Crystal, Space group, lab value, Method, Remark, Theoretical bandgap [eV]
Cu3TaSe3S, R3m, -, HSE06, -, 2.48
NiSb2O4, P42/mbc, -, r²SCAN, -, 1.86
CuAsO3, R-3, -, HSE06, -, 0.82
ordered CdTe0.25Se0.75, P-43m, -, HSE06, -, 1.40
K5CuI4, I4/mmm, -, HSE06, -, 2.28
sapphire (alumina), -, "band gap = 8.7 eV (hR10, ceramic, >99% purity)", r2SCANh, -, 8.17
cubic rubidium hexafluorogermanate, -, -, G0W0 with spin-orbit coupling, -, 11.48
TbHBr2, P63/mmc, -, HSE06, 4f levels left out, 4.72
scheelite-type lutetium arsenate, -, -, r²SCAN, -, 4.61
CoPd2, I41/amd, -, r²SCAN, -, 0.00
Ga2TeSe2, Cc, -, r²SCAN, -, 0.93
Sm3Au3Bi4, I-43d, -, HSE06, 4f levels left out, 0.74
3R-calcium disilicide, -, "band gap = 0 eV (3-layer polytype, metallic, no gap)", r²SCAN, -, 0.00
ordered HgSe0.8S0.2, P3m1, -, r2SCAN+rVV10, -, 0.00
ZrCuSiAs-type LaZnAsO, P4/nmm, "band gap = 1.5 eV (tetragonal ZrCuSiAs-type, quoted from earlier work)", G0W0 with spin-orbit coupling, -, 1.51
Mg6SiO8, Fm-3m, -, DD-r2SCANH, -, 8.95